DFT results

1. ordered Sn0.5Ge0.5O2 (010) surface (P21/c), 9.4 Å thick film: DFT (PBE) ionization energy 7.97 eV
2. Sb2SeTe2 (Pm), freestanding sheet, N = 2 layers: DFT (r2SCAN) (remark: doubtful) ionization energy 5.08 eV
3. AgBiS2 (R-3m), (11-20) surface, 4.0 Å film: PW91 ionization energy 4.88 eV
4. ordered BiSbSe0.5Te2.5, freestanding sheet: DFT (r2SCAN) ionization energy 5.38 eV
5. α-cristobalite SiO2 (P41212), (100) surface, 5.1 Å film: hybrid DFT (HSE06) ionization energy 9.89 eV; vs observed: SiO2 (amorphous): ionisation energy 9.4 eV
6. BaCClNS (010) surface (P21/m), 7.0 Å thick film: HSE06@PBE ionization energy 6.13 eV
7. ordered GaTe0.5Se0.5 (P-3m1), freestanding sheet, N = 3 layers: r2SCAN+D3(BJ) (remark: doubtful) ionization energy 5.06 eV
8. Pb2SeTe (P4mm), (110) surface, 9.5 Å film: DFT (r2SCAN) ionization energy 4.71 eV
9. S2W, freestanding sheet: hybrid DFT (HSE06) ionization energy 6.16 eV
10. GaAlAsSb (R3m), (11-20) surface, 8.4 Å film: PBEsol+D3(BJ) ionization energy 4.93 eV
11. 3C-CSi (110) surface, 15.5 Å thick hydrogen-passivated film: DFT (LDA) ionization energy 5.22 eV
12. ordered Sb2S1.5Se1.5 (P2/m), freestanding sheet, 1L: DFT (LDA) ionization energy 5.57 eV
13. SnGeSe2, sheet: hybrid DFT (HSE06) (remark: doubtful) ionization energy 4.81 eV
14. zinc blende GaSb (110) surface, 8.6 Å thick film: PBE0@PBE ionization energy 5.14 eV; vs observed: ionisation energy 4.76 eV (single crystal, (110) face, photoelectric threshold)
15. ordered Sc0.5Al0.5N (010) surface (C2/m), 7.6 Å thick film: revPBE ionization energy 3.45 eV
16. cubic GaP (110) surface, 3.8 Å thick film: DFT (PBEsol) ionization energy 5.59 eV; vs observed: ionisation energy 5.95 eV ((110) face)
17. BN (P-6m2), freestanding sheet, N = 4 layers: DFT (PBEsol) (remark: doubtful) ionization energy 5.95 eV
18. YNbO4 (P2/c), (001) surface, 7.9 Å film: PBE0@PBE ionization energy 8.76 eV
19. InN (F-43m), (110) surface, 14.1 Å film: DFT (PBEsol) ionization energy 5.26 eV
20. Bi3SbSeTe5 (010) surface (Cm), 4.3 Å thick film: DFT (LDA) ionization energy 4.82 eV
21. Bi3SbSe3Te3 (Pm), freestanding sheet, 1L: hybrid DFT (HSE06) ionization energy 5.55 eV
22. ordered ZnS0.6Se0.4 (100) surface (C2), 17.3 Å thick film: DFT (LDA) ionization energy 5.70 eV
23. CuPt-ordered In0.5Ga0.5Sb (11-20) surface (R3m), 9.1 Å thick film: DFT (PBE) ionization energy 4.59 eV
24. In2AlAs3 (P3m1), (11-20) surface, 4.3 Å film: HSEsol ionization energy 5.77 eV
25. GaNbO4 (C2/m), (110) surface, 7.2 Å film: DFT (PBE) ionization energy 7.41 eV
26. tetragonal GeS2 (I-42d), (110) surface, 9.8 Å film: hybrid DFT (HSE06) ionization energy 7.38 eV
27. O5TaV (100) surface (Pmn21), 7.5 Å thick film: DFT (PBE) ionization energy 6.84 eV
28. ferroelectric LiNbO3 (11-20) surface, 7.7 Å thick film: DFT (PBEsol) ionization energy 7.19 eV
29. AlN3ScY (11-20) surface (P3m1), 4.8 Å thick film: DFT (PBEsol) ionization energy 3.48 eV
30. Li2GeO3 (Cmc21), (100) surface, 14.5 Å film: HSE06@PBE ionization energy 7.50 eV
31. HgS, (110) film, about 12 Å thick, with Se for the outermost S: DFT (LDA) ionization energy 5.48 eV
32. hafnon (HfO4Si), (110) face, 4.7 Å thick film: DFT (LDA) ionization energy 8.14 eV